Bi4GeTe7 (P-3m1)
functional: r²SCAN+rVV10
net spin moment: 0.00 μ_B/atom

orthorhombic Sr2Mn2O5 (Pbam)
functional: PBEsol, on the structure from r²SCAN
optical dielectric constant ε∞ (PBEsol): 8.69

monoclinic RhSnS (P21/c)
functional: r²SCAN+rVV10
r2SCAN Boltzmann-transport lattice thermal conductivity κl along the best-conducting direction at room temperature: 16.67 W/m·K

rhombohedral Sr6YAl(BO3)6 (R-3)
functional: DFT-r2SCAN
εs: 10.2

orthorhombic Mg2Ir2Ge (Immm)
functional: DFT-PBEsol
incompressibility: 130 GPa

monoclinic Mg2Nb2O7(010) surface (C2/m)
functional: DFT-r2SCAN
ionization energy: 7.35 eV

HoAu3Ga7 (R-3c), (21-31) surface
functional: r²SCAN+rVV10
specific surface energy: 1.20 J/m^2

SrCaGa4O8 (Imm2)
functional: DFT-r2SCAN
modulus of elasticity in shear: 42 GPa
modulus of elasticity: 110 GPa

orthorhombic Ba5Bi2O2 (Ima2)
functional: DFT-r2SCAN
formation energy per atom: -1.91 eV per atom

tetragonal AgAl3As2Te2 (P-4m2)
functional: DD-RSH-CAM with spin-orbit coupling
calculated bandgap energy: 1.68 eV

RhGe (Pnma)
functional: fully quasi-harmonic phonons in HSE06 (with r²SCAN's k-mesh correction)
HSE06 fully quasi-harmonic mean linear CTE at room temperature: 12.5 ×10⁻⁶ K⁻¹

orthorhombic AuInTe2 (Ibam)
functional: r²SCAN+rVV10
modulus of elasticity in shear: 13 GPa
modulus of elasticity: 34 GPa

ZnBeSi2N4 (P21)
functional: DFT-HSE06
formation energy per atom: -1.05 eV per atom

rhombohedral Sr4MnTi3O12 (R-3m), temperature: 300, grain: 50
functional: DFT-HSE06
proportion of heat-carrying phonon scattering due to 4-phonon interactions at room temperature (Peierls-Boltzmann equation, HSE06 hybrid functional): 18.7 %
phonon mean-free-path at a normalised accumulated thermal conductivity of 0.5 at room temperature (Peierls–Boltzmann equation, HSE06): 2.7 nm
fraction of bulk lattice thermal conductivity retained at a grain size of 50 nm at room temperature (HSE06): 90.6 %

monoclinic KNaTiO3 (C2/c)
functional: DFT-HSE06
calculated smallest direct band-gap energy Eg,dir: 5.47 eV

monoclinic Sc5Se7 (C2/m)
functional: DFT-r2SCAN
twice the first moment of the Eliashberg function α²F(ω) in r2SCAN: 127 meV²
ω_log (r2SCAN): 20.2 meV

tetragonal Ti2ZnAl(100) surface (P4/mmm)
functional: DFT-r2SCAN
specific surface energy: 1.78 J/m^2

β-GaAlO3
functional: DFT-HSE06
calculated bandgap energy: 5.15 eV
measured: GaAlO3 (alloy, R-3c): band gap = 6.45 eV (film, XPS energy-loss onset)

tetragonal ordered Zr0.5Ti0.5N(110) surface (P4/mmm)
functional: DFT-r2SCAN
specific surface energy: 1.45 J/m^2

tetragonal CdBeSe2 (I-42d)
functional: r²SCAN+rVV10
D_calc: 5.30 g/cm^3
decomposition energy ΔEd (compound minus competing phases): 23 meV/atom
cohesive energy Ec: 3.47 eV per atom

monoclinic SrCuSbOSe2 (P21/m)
functional: DFT-HSE06
calculated bandgap energy: 1.90 eV

hexagonal Nb2RuAl3(11-20) surface (P63/mmc)
functional: DFT-r2SCAN
workfunction: 4.22 eV

beta-Si3N4
functional: GW (G₀W₀@r²SCAN)
calculated bandgap energy: 6.75 eV
measured: Si3N4 (amorphous): band gap = 5.0 eV (stoichiometric)

triclinic W3TeO12 (P1)
functional: DFT-r2SCAN
incompressibility: 64 GPa